First-principles data

Crystal  Space group  System  Theory  Computed energy gap [eV]  measured
AgAl  Fd$\bar{3}$m  -  HSE  0.0  -
La$_{4}$AgIn  P4/mmm  (110)-oriented surface, 8.3 Å slab  HSEsol  0.0  -
CoRhAs2P2  Pc  -  WC  0.5  -
KGdTe$_{2}$  R$\bar{3}$m  (11$\bar{2}$0)-oriented surface, 8.9 Å slab  HSE12  2.3  -
BaSi  Pnma  -  MVS  0.0  -
LaGa$_{2}$Ge$_{2}$  P$\bar{3}$m1  (11$\bar{2}$0)-oriented surface, 4.4 Å slab  r²SCAN  0.0  -
YCo$_{2}$Si$_{2}$  I4/mmm  -  HSE  0.0  -
PbI$_{2}$  P3m1  -  HSE  2.9  PbI2 (P-3m1): band gap = 2.55 eV
Pd2Au2Cu  C2/m  (110) surface, 14.1 Å film  HISS  0.0  -
SrCaGa$_{2}$  -  (010) film, ~8 Å thick, indexed on the ordered crystal's axes  vdW-DF-C09  0.0  -
Ga$_{4}$NPAs$_{2}$  I$\bar{4}$2m  (100)-oriented surface, 13.3 Å slab  r²SCAN  0.3  -
Ca$_{3}$Pt$_{4}$Ga$_{2}$  C2/m  (001)-oriented surface, 16.9 Å slab  r²SCAN  0.0  -
AlB2-type ScZn$_{2}$  -  -  DFT-LDA  0.0  -
WB$_{2}$  R$\bar{3}$m  (11$\bar{2}$0)-oriented surface, 7.5 Å slab  r²SCAN  0.0  bulk WB2 (P63/mmc): band gap = 0 eV (metallic, no gap)
Nb$_{2}$S$_{5}$  C2/c  -  GW (G₀W₀@PBE)  0.9  -
BaZnGa  Pnma  (010)-oriented surface, 7.3 Å slab  HSE  0.0  -
Y$_{2}$Ni$_{4}$AlGe$_{3}$  P$\bar{4}$m2  -  GGA-PBEsol  0.0  -
zinc-blende BeO  -  (110)-oriented surface, 5.4 Å slab  HISS  8.1  bulk BeO (wurtzite, P63mc): band gap = 10.6 eV
HfCo2B2  I4/mmm  (100) surface, 6.8 Å film  HSE  0.0  -
NbRu$_{5}$Al$_{4}$  P4/mmm  (110)-oriented surface, 8.6 Å slab  GGA-PBEsol  0.0  -
Sc$_{2}$Ir$_{3}$Zn  P$\bar{3}$m1  (10$\bar{1}$0)-oriented surface, 11.5 Å slab  EV93  0.0  -
K$_{2}$CdCl$_{4}$  C2/m  (100)-oriented surface, 11.5 Å slab  HSE  5.1  -
Ta$_{3}$WC$_{2}$N$_{2}$  Pmm2  -  r2SCAN+SOC  0.0  -
Al$_{5}$P$_{2}$Sb$_{3}$  Imm2  (100)-oriented surface, 4.2 Å slab  DFT-LDA  1.7  -
MoNi$_{2}$Zn  P4/mmm  -  HSE  0.0  -
SrCuGe  P-6m2  -  TM  0.0  -
BaCaAuO$_{2}$Cl  P2/m  -  HSE  3.6  -
Ta$_{2}$WMo$_{2}$S$_{10}$  Cm  -  rev-vdW-DF2  0.0  -
InGaAl4Sb2As4  Cm  -  r²SCAN  0.7  -
Nb$_{3}$Se$_{2}$  I4/mmm  -  vdW-DF-C09  0.0  -
Cs$_{2}$ScAgF$_{6}$  Fm$\bar{3}$m  -  r²SCAN  4.3  -
La2AlSi  P21/m  (110) surface, 10.0 Å film  TM  0.0  -